Computed values

Crystal, Space group, Case, Theory, Remark, Result, lab value
YPt3Ni2, P6/mmm, -, vdW-DF-C09, -, N(E) within ~0.4 eV of E_F 0.879 states/eV per atom, -
tetragonal Hf3Zn2In, #123, -, PBEsol, -, formation energy from the elements -0.20 eV atom⁻¹, -
cubic Hf2RuRh, #225, "neutral hydrogen interstitial (H_i), 32-atom cell, from the pure elements", r2SCAN+SOC, doubtful: it includes the strain energy of another functional's geometry, formation enthalpy 0.25 eV, -
orthorhombic calcium metasilicate, #63, -, HSE06, -, volume 9.3 Å^3/atom, CaSiO3 (P-1): volume 13.36 Å³/atom (diffraction)
MgHfBi, P4/nmm, "(100) surface, 4.3 Å film", r²SCAN, -, E_surf 1.16 J/m^2, -
BaMg3La2, P4/mmm, -, PET-MAD-S 1.6 (machine-learned potential), -, lowest ω_opt(Γ) (< 0 if imaginary) 54.72 cm⁻¹, -
trigonal ordered In1.5Ga10.5Te5BrS6, #143, far pair, PET-OMat-S+D3(BJ) (machine-learned potential), -, defect pairing energy (negative when pairing is favourable) 0.446 eV, -
cubic BaSrSi, #216, "(110) slab, 5.5 Å film", HSE06+BSE, -, binding energy E_b of the lowest-energy direct exciton 0.420 eV; energy of the lowest optically active exciton 0.326 eV, -